Computed values

* Ni2In-type strontium difluoride (P6₃/mmc, #194), at 6 GPa: DFT (LDA) cell volume per atom 12.2 Å^3/atom [experiment: SrF2 (Fm-3m) at ambient pressure: volume = 16.26 Å³/atom (diffraction)]
* Tl₂AgSb (Amm2, #38): DFT-PBEsol ρ_calc 9.572 g cm⁻³, mean NN distance 2.844 angstrom, cell parameter a 4.681 angstrom, unit-cell edge length b 5.845 angstrom, unit-cell parameter c 8.096 angstrom, average first-shell bond length around the Tl site 3.287 angstrom
* NbPt3S8 (P-3m1), +1.2% biaxial strain in the (0001) plane: r2SCAN+D3(BJ) cell parameter a 3.549 angstrom, unit-cell parameter c 21.04 angstrom, ρ_calc 6.763 g cm⁻³, mean NN distance 2.417 angstrom, shortest center-to-vertex distance in the Pt coordination polyhedron 2.384 angstrom, first-shell Pt bond distance (max.) 2.389 angstrom
* PtS₂Cl₆ (P1̄, #2), at 4 GPa: DFT (LDA) conduction-band effective mass 0.57 mₑ
* Ba₂BiTaO₆ (R3̄, #148): AM05 theoretical minimum direct energy gap 2.518 eV [experiment: Ba2BiTaO6 (R-3): band gap = 3.2 eV (film, 40 nm, optical absorption)]
* CSe2 (Cmce), at 1.5 GPa: r2SCAN+rVV10 cell parameter a 6.169 angstrom, unit-cell edge length b 5.542 angstrom, unit-cell parameter c 8.744 angstrom, ρ_calc 3.776 g cm⁻³, mean NN distance 1.693 angstrom, shortest center-to-vertex distance in the C coordination polyhedron 1.693 angstrom
* Pb (Im-3m), +1% uniaxial strain along [001]: PET-MAD-S 1.6 (machine-learned potential) cell volume per atom 31.2 Å^3/atom [experiment: unstrained Pb (Fm-3m): volume = 30.32 Å³/atom (diffraction)]
* TiFeBC (P4/nmm, #129): MACE-MPA-0 (machine-learned potential) (remark: not the ground state) C44 93.31 GPa, VRH Poisson's ratio 0.289, isotropic aggregate V_P 7.944 km s⁻¹, transverse acoustic velocity v_T in polycrystalline form 4.326 km s⁻¹, elastic-constant Debye temperature T_D 679.1 K
* MnFe3Pd3Ni (Pmm2), +2.4% biaxial strain in the (001) plane: PBEsol+DMFT theoretical energy band gap 0.00 eV
* Al4GaNP4 (Imm2), +2% uniaxial strain along [001]: TASK (remark: doubtful: the differences between the cells may be largely numerical noise or rounding) conduction-band effective mass 0.29 mₑ
* ordered NiGe₀.₅Si₀.₅ (P4/nmm, #129), +3% biaxial strain in the (001) plane: DFT (LDA) density of states within about 0.2 eV of the Fermi energy 0.327 states/eV per atom
* IrCo₅ (P6̄2m, #189): HSE12 cell volume per atom 13.0 Å^3/atom